Calculated properties

1. LiF (lithium fluoride) in Fm3̄m: PW91 volume 8.4 Å³ per atom [experiment: volume = 8.17 Å³/atom (diffraction)]
2. rock-salt vanadium carbide: PBE volume 9.0 Å³ per atom [experiment: volume = 9.14 Å³/atom (diffraction)]
3. ordered PbTe₀.₅S₀.₅ in R3̄m: r2SCAN volume 30.5 Å³ per atom
4. Ni in Im-3m, at 4.5 GPa: LDA volume 10.0 Å³ per atom [experiment: Ni (Fm-3m) at ambient pressure: volume = 10.94 Å³/atom (293 K, diffraction)]
5. BiScO₃ (bismuth scandate) in R3̄c: WC volume 13.0 Å³ per atom [experiment: BiScO3 (C2): volume = 13.73 Å³/atom (diffraction)]
6. In2Al2AsSb3 in Pmm2: PBE volume 31.7 Å³ per atom
7. Ba2CuTeO6 in I4/mmm: SevenNet-0 (machine-learned potential) volume 14.2 Å³ per atom [experiment: Ba2CuTeO6 (I4/m): volume = 13.50 Å³/atom (diffraction)]
8. 4H-gallium selenide: r²SCAN+D3(BJ)-ATM volume 24.8 Å³ per atom [experiment: volume = 24.41 Å³/atom (diffraction)]
9. diamond-cubic germanium in Fd3̄m: GFN1-xTB (tight binding) volume 24.4 Å³ per atom [experiment: volume = 22.64 Å³/atom (298 K, diffraction)]
10. SrMnSO₂ in P4/mmm: PET-OMat-S (machine-learned potential) volume 15.5 Å³ per atom
11. BN (boron nitride) in Fmm2: vdW-DF-cx volume 8.7 Å³ per atom [experiment: BN (F-43m): volume = 5.91 Å³/atom (diffraction)]
12. YAl₂N₃ in P3̄m1: PBE volume 10.5 Å³ per atom
13. silicon-II: PET-OMAD-S (machine-learned potential) volume 15.0 Å³ per atom [experiment: Si (Fd-3m): volume = 20.02 Å³/atom (300 K, diffraction)]
14. galena (lead sulfide) in Fm3̄m, (001)-plane biaxial strain: -1.5%: PET-OMat-S (machine-learned potential) volume 26.3 Å³ per atom [experiment: unstrained PbS (Fm-3m): volume = 25.91 Å³/atom (150 K, diffraction)]
15. Sm2Co15Ga2 in R-3m: PBE volume 13.2 Å³ per atom
16. BaPd₂P₂ in P4/mmm, pressure: 0.5 GPa: LDA volume 19.2 Å³ per atom
17. Ag₄AsBr in R3̄m: PET-MAD-S 1.6 (machine-learned potential) volume 22.4 Å³ per atom
18. Hf₄Al₃C₆ in P6₃/mmc: PBEsol volume 11.8 Å³ per atom
19. Al₃P₂As in P3m1, -0.5% axial strain in the [0001] direction: GFN1-xTB (tight binding) volume 21.4 Å³ per atom
20. HfTiO4 in P21/c: r2SCAN volume 11.5 Å³ per atom
21. Ba2Sb in I4/mmm: PBEsol volume 40.9 Å³ per atom
22. Ga₆Se₅S in Cm: PET-OMat-S+D3(BJ) (machine-learned potential) volume 24.0 Å³ per atom
23. 1T-hafnium disulfide in P3̄m1, (0001)-plane biaxial strain: +1%: LDA volume 21.1 Å³ per atom
24. ordered Mg₀.₅Zn₀.₅O in Cm, pressure: 2 GPa: rigid-ion Morse (force field) volume 11.7 Å³ per atom
25. Rb3Mn2FeF9 in P63/mmc: PBE+U volume 16.4 Å³ per atom
26. In₃V₃N₈ in P6̄, (0001)-plane biaxial strain: -1.6%: PET-OMat-S+D3(BJ) (machine-learned potential) volume 14.5 Å³ per atom
27. Pt in Fm-3m: r2SCAN volume 15.3 Å³ per atom [experiment: volume = 15.08 Å³/atom (diffraction)]
28. ordered MoS₁.₇₅Se₀.₂₅ in Cm, (100)-plane biaxial strain: -0.8%: r²SCAN+D3(BJ) volume 18.0 Å³ per atom
29. LiZnPS₄ (lithium zinc thiophosphate) in I4̄, pressure: 1 GPa: PET-OMat-S (machine-learned potential) volume 21.3 Å³ per atom [experiment: LiZnPS4 (I-4) at ambient pressure: volume = 20.96 Å³/atom (diffraction)]
30. ordered In₀.₅Ga₀.₂₅Al₀.₂₅As in R3m: PBE volume 26.6 Å³ per atom
31. TaW₇ in P2/m, -1.5% axial strain in the [001] direction: EAM (force field) volume 16.0 Å³ per atom
32. TaNbO₅ in Pm, -1% axial strain in the [100] direction: PBEsol volume 13.7 Å³ per atom